DFT results

compound & space group & case & lab value & functional & result \\
\hline
In$_6$AlAs$_2$P$_5$ & Cm, monoclinic & - & - & B1WC & calculated electronic band gap 1.35 eV \\
CoCu & Pm$\bar{3}$m, cubic & - & - & GGA-PBEsol & heat of formation 0.27 eV atom⁻¹ \\
VSTe & P2/m, monoclinic & - & - & rVV10 & bulk modulus B$_0$ 39 GPa \\
PdCoNi$_4$ & Pmmm, orthorhombic & - & - & MACE-MPA-0 (machine-learned potential) & heat of formation 0.02 eV atom⁻¹ \\
YAu$_4$In & Cmmm, orthorhombic & - & - & GGA-PBEsol & heat of formation -0.43 eV atom⁻¹ \\
C$_2$H$_8$NO$_2$P & P2$_1$/c, monoclinic & - & - & DFT-LDA & harmonic average of the effective mass of holes over crystal directions 1.965 m₀ \\
BaRuO$_3$ & P2$_1$/m, monoclinic & - & BaRuO3 (R-3m): volume = 13.78 Å³/atom (diffraction) & DFT-LDA & volume 13.2 Å3/atom \\
Sc2PtCu2 & I4/mmm & -1.6% uniaxial strain along [110] & - & r²SCAN & DOS near E$_F$ (about ±0.2 eV) 0.359 states/eV per atom; strain-induced change in total energy 2.413 meV atom⁻¹; uniaxial stress (tension positive) -2.981 GPa \\